Calculated properties

r2SCAN meta-GGA gives Li₃InN₂ [Ia-3, cubic] a mean atomic volume of 10.7 Å³ per atom.
r2SCAN meta-GGA predicts that RbHg₂F₅ [Cmcm, orthorhombic] has a mean atomic volume of 19.2 Å³ per atom.
r2SCAN meta-GGA predicts that Mg₃TaPt₁₂ [P4/mmm, tetragonal] has a mean atomic volume of 15.3 Å³ per atom.
r2SCAN meta-GGA predicts that Y₃Rh₂Ge₃ [Cmcm, orthorhombic] has a mean atomic volume of 20.0 Å³ per atom.
r2SCAN meta-GGA gives NbCo₄Ir [F-43m, cubic] a mean atomic volume of 12.4 Å³ per atom.
r2SCAN meta-GGA gives RbCdIn₆ [P4/mmm, tetragonal] a mean atomic volume of 29.8 Å³ per atom.
r2SCAN meta-GGA predicts that NaCoNiAs₂ [I-4m2, tetragonal] has a mean atomic volume of 16.2 Å³ per atom.
r2SCAN meta-GGA gives K3NaRh2O6 [C2/m] a mean atomic volume of 13.0 Å³ per atom.
r2SCAN+rVV10 gives RbCmCl₄ [P-1, triclinic] a mean atomic volume of 28.9 Å³ per atom.
r2SCAN meta-GGA gives ZnIn5 [C2/m] a mean atomic volume of 24.5 Å³ per atom.
r2SCAN+rVV10 gives Rb₄HgP₂S₈ [P-1, triclinic] a mean atomic volume of 27.8 Å³ per atom.
r2SCAN+rVV10 predicts that C24H34Cl4N2O4Ti [P-1] has a mean atomic volume of 9.7 Å³ per atom.
r2SCAN meta-GGA gives Ca₃Y₅Se₈ [R-3m, rhombohedral] a mean atomic volume of 24.5 Å³ per atom.
r2SCAN meta-GGA predicts that Y₅BS₄ [I4/m, tetragonal] has a mean atomic volume of 21.0 Å³ per atom.
r2SCAN meta-GGA gives ScPtGaSi [C2/m, monoclinic] a mean atomic volume of 16.2 Å³ per atom.
r2SCAN meta-GGA gives Al₂VS₄ [C2/m, monoclinic] a mean atomic volume of 17.3 Å³ per atom.
r2SCAN meta-GGA gives Li₄PtGaO₆ [C2, monoclinic] a mean atomic volume of 8.9 Å³ per atom.
r2SCAN+rVV10 predicts that BaCeP2 [R-3m] has a mean atomic volume of 28.7 Å³ per atom.
r2SCAN+rVV10 predicts that Fr₂NaYbCl₆ [Fm-3m, cubic] has a mean atomic volume of 30.1 Å³ per atom.
r2SCAN meta-GGA predicts that Ru₅Ir₃ [Cmmm, orthorhombic] has a mean atomic volume of 13.8 Å³ per atom.
r2SCAN meta-GGA predicts that CaLa₂GaO [P4/mmm, tetragonal] has a mean atomic volume of 24.1 Å³ per atom.
r2SCAN meta-GGA predicts that ZrV₃C [Pnma, orthorhombic] has a mean atomic volume of 13.0 Å³ per atom.
r2SCAN+rVV10 gives Ba₂GeS₄ [Ama2, orthorhombic] a mean atomic volume of 28.6 Å³ per atom. As measured, Ba2GeS4 (Pnma) has a volume of 26.92 Å³/atom (diffraction).
r2SCAN+rVV10 gives KHS4 [P-1] a mean atomic volume of 25.2 Å³ per atom.